HSE06@PBE gives NbTaTl6Se8 (space group P-43m) a calculated band gap of 2.62 eV.
HSE06@PBE gives LiNbO3-type zinc metagermanate (space group R3c) a calculated band gap of 3.50 eV.
DFT (PBE) predicts that the (11-20) face of BiAs (bismuth arsenide) (space group R3m) (8.4-Å-thick slab) (remark: doubtful: the gap is so narrow that the bands may be crossed or inverted) has a calculated band gap of 0.08 eV.
DFT (PBEsol) gives Al2InGa3As6 (space group Cm) a calculated band gap of 0.48 eV.
PBE+D3(BJ) predicts that an ultrathin sheet of As2Te3 (arsenic telluride) (space group C2/m) (number of layers: 1) has a calculated band gap of 0.65 eV. When bulk As2Te3 (monoclinic, C2/m) is measured, the band gap is 1.0 eV (0 K).
SCAN gives an ultrathin sheet of MoSeTe (space group P3m1) (4 monolayers) a calculated band gap of 0.00 eV.
DFT (PBEsol) predicts that InAlPAs (space group Cm) has a calculated band gap of 1.17 eV.
SCAN gives BaSrHf2O6 (space group I-42m) a calculated band gap of 4.46 eV.
HSE06@PBE gives Ga6AlInP6As2 (space group P1) a calculated band gap of 2.07 eV.
HSE06@PBE gives scheelite-type silver perrhenate a calculated band gap of 3.78 eV.
HSE06@PBE gives wurtzite gallium arsenide(10-10) surface (space group P63mc) (14.1-Å-thick slab) a calculated band gap of 1.24 eV. Experiment gives bulk GaAs (phase not stated) a band gap of 1.42 eV (298 K, direct, intrinsic).
AM05 gives a (111) thin film of Zn3Nb (roughly 9 Å in thickness, outermost Zn sites occupied by Cd) a calculated band gap of 0.00 eV.
DFT (PBE) predicts that Ag2Y(100) surface (space group I4/mmm) (7.3-Å-thick slab) has a calculated band gap of 0.00 eV.
HSE06@PBE gives wurtzite gallium antimonide(11-20) surface (space group P63mc) (8.6-Å-thick slab) a calculated band gap of 1.38 eV. As measured, GaSb (P63mc) has a band gap of 0.84 eV (nanostructure, monochromated valence EELS onset).
HSE06@PBE predicts that an ultrathin sheet of Si4H (Br substitution at the outermost H sites) has a calculated band gap of 1.47 eV.
r2SCAN meta-GGA predicts that the (010) face of Ge2Sb2Te5 (GST) (space group Cm) (12.0-Å-thick slab) has a calculated band gap of 0.57 eV. As measured, Ge2Sb2Te5 (hexagonal) has an optical gap of 0.5 eV (degenerate p-type, Burstein-Moss shifted).
DFT (PBE) gives α-cristobalite silica(001) surface (space group P41212) (7.1-Å-thick slab) a calculated band gap of 3.54 eV. Measurements on bulk SiO2 (quartz, P3121) find a band gap of 9.0 eV (approximate).
HSEsol predicts that Cd2SbPS6 (space group Cm) has a calculated band gap of 2.23 eV.
HSE06 hybrid DFT gives InBAlAs3(100) surface (space group Imm2) (3.8-Å-thick slab) a calculated band gap of 1.28 eV.
HSE06@PBE predicts that an ultrathin sheet of PtPdTe2S2 has a calculated band gap of 1.90 eV.
DFT (PBEsol) predicts that AuGe2(311) surface (space group Fm-3m) (3.7-Å-thick slab) has a calculated band gap of 0.00 eV.
PBE+D3 gives the (11-20) surface of NaLaO2 (space group R-3m) (7.3 Å film) a calculated band gap of 2.86 eV.
r2SCAN meta-GGA gives a sheet of Mo4Se5S3 a calculated band gap of 1.75 eV.
r2SCAN meta-GGA predicts that the (0001) surface of rhombohedral Bi (space group R-3m) (15.5 Å film) has a calculated band gap of 0.00 eV. Experiment gives bulk Bi (R-3m) a smallest direct gap of 0.01 eV (0 K, L-point gap of a semimetal, indirect band overlap).
WC gives the (110) face of SnS (tin monosulfide) (space group Pnma) (7.5-Å-thick slab) a calculated band gap of 1.05 eV. In experiments on bulk SnS (Pnma), the band gap is 1.1 eV.
PBE0 predicts that NaLiSbNbO6 (space group R3) has a calculated band gap of 4.88 eV.
rev-vdW-DF2 gives W2Hf2N5(010) surface (space group C2/m) (4.3-Å-thick slab) a calculated band gap of 0.00 eV.
HSE06@PBE gives a (110) film of MgO (about 10 Å thick) a calculated band gap of 3.68 eV.
DFT (PBE) predicts that SnAuLi(10-10) surface (space group P63/mmc) (8.2-Å-thick slab) has a calculated band gap of 0.00 eV.
DFT (PBE) predicts that Ge2STe (space group Cm) has a calculated band gap of 0.67 eV.
HSE06@PBE gives MoSSe (space group P3m1) a calculated band gap of 0.89 eV. In experiments on MoSSe (P3m1), the optical gap is 1.78 eV (film, 1 layer, 0 K, photoluminescence of the neutral exciton).
PW91 gives Sr3Ca(111) surface (space group Pm-3m) (6.8-Å-thick slab) a calculated band gap of 0.00 eV.